First-principles data

| Formula | Space group | Functional | Atomic volume [A^3/atom] | observed |
|---|---|---|---|---|
| β-K2SO4-type cesium tetrachlorozincate | - | DFT (r2SCAN) | 34 | - |
| BaLaPd2P2 | P21 | DFT (r2SCAN) | 23 | - |
| Na$_3$MnO$_4$F$_2$ | C2, No. 5 | r2SCAN+rVV10 | 14 | - |
| RbI$_2$ | P-1, No. 2 | DFT (r2SCAN) | 48 | - |
| ScHfBTe | P6$_3$mc, No. 186 | DFT (r2SCAN) | 19 | - |
| Nd$_6$Ti$_8$O$_{25}$ | Cmc2$_1$, No. 36 | DFT (r2SCAN) | 12 | - |
| La2Zn | I4/mcm | DFT (r2SCAN) | 28 | - |
| BaIr2C | P4/mmm | DFT (r2SCAN) | 21 | - |
| AlSiS | R-3m, No. 166 | HSE06+D3 | 21 | - |
| RbIBr2 | R-3m | r2SCAN+rVV10 | 36 | - |
| thallium hexafluorogermanate | Fm-3m, No. 225 | r2SCAN+rVV10 | 16 | - |
| TiNb$_2$B$_2$ | P4/mbm, No. 127 | DFT (PBE) | 12 | - |
| YBr$_4$O(ClO$_2$) | Pc, No. 7 | r2SCAN+rVV10 | 23 | - |
| ZnSb2O4 | I222 | r2SCAN+rVV10 | 15 | ZnSb2O4 (P42/mbc): volume 15.28 Å³/atom (diffraction) |
| Rb$_2$CaSnF$_6$ | R-3, No. 148 | DFT (r2SCAN) | 19 | - |
| Mg2Hg | P4/nmm | DFT (r2SCAN) | 22 | Mg2Hg (Pnma): volume 21.05 Å³/atom (diffraction) |